DFT results

HSE12 predicts that Cl1 Cr1 S1 (Pmmn) has a net magnetic moment of 1.00 μB/atom.
r²SCAN+D3(BJ) gives Nb2MoWSe8 (Pm) a shortest distance from W to its first shell of neighbours of 2.537 Å and a longest distance from W to its first shell of neighbours of 2.545 Å.
HSE06+BSE gives Ba2P2O7 (C2/m) a binding energy of the lowest direct exciton of 1.006 eV, a reflectance at 589 nm of 7.048 % and a refractive index at 589 nm of 1.723.
When unstrained Fe3Pt (Pm-3m) is measured, the ordered moment is 2.7 μB (for Fe). GGA-PBEsol predicts that L12-ordered Fe3Pt (-0.5% biaxial strain parallel to (111)) has a density of states within about 0.2 eV of the Fermi level of 1.117 states/eV per atom, a mean Fermi velocity of 3.194 10⁵ m/s, a spin polarisation near the Fermi level of -43.74 %, a largest spin moment on one atom of 2.672 μB, an energy relative to the unstrained cell of 0.966 meV/atom and a mean in-plane stress, positive in tension of -1.822 GPa.
GGA-PBEsol predicts that Mn3 Ru1 Si4 Y2 (P-4m2) has a bulk modulus of 150 GPa.
rev-vdW-DF2 predicts that Bi2 Ga2 Se3 Te3 (R3m) has a formation energy of -0.25 eV/atom.
In the lab, C1 O2 (Pa-3) at ambient pressure shows a volume of 14.82 Å³/atom (150 K, diffraction). r²SCAN+D3(BJ) predicts that C1 O2 (Pa-3) (P = 8 GPa) has a volume of 10.5 Å³/atom.
HSE gives Sc5HfAu4 (P4/mmm) a density of states within about 0.2 eV of the Fermi level of 0.548 states/eV per atom.
HSE03 predicts that Al3 Ge1 Sc2 Si1 (P-1) (+4.5% (001) biaxial strain, out-of-plane dimension fixed) has a density of states within about 0.4 eV of the Fermi level of 0.289 states/eV per atom.
PET-OMat-S (machine-learned potential) gives AgCu8 (I4/mmm) a lowest optical phonon at the zone centre (negative if imaginary) of 55.92 cm⁻¹.
HSEsol gives Ir1 Ni8 (I4/mmm) a net magnetic moment of 0.93 μB/atom.
GGA-PBEsol predicts that Ga2 Se6 Zn3 (R3) (+2% (10-10) biaxial strain, out-of-plane dimension fixed) (remark: doubtful: two programs disagree under PBEsol) has a hole mass (harmonic mean over directions) of 0.367 m_e.
r²SCAN gives SrZn7O8 (P3m1) a density of 5.452 g/cm³, a mean distance to the nearest neighbour of 1.990 Å, a lattice constant a of 6.669 Å, a lattice constant c of 5.324 Å and a mean distance from the Sr site to its 4 nearest neighbours of 2.321 Å.
GGA-PBEsol gives Cu1 Zr1 (Pm-3m) (uniaxial strain ε = +4.5% along [111]) a volume of 17.0 Å³/atom.
MACE-MPA-0 (machine-learned potential) gives Al3 Co1 (Immm) (remark: without LO-TO splitting) a highest zone-center phonon frequency of 363 cm-1.
SevenNet-l3i5 (machine-learned potential) gives BaSr3Pb4Bi4S2 (Amm2) a lowest optical phonon at the zone centre (negative if imaginary) of -51.26 cm⁻¹.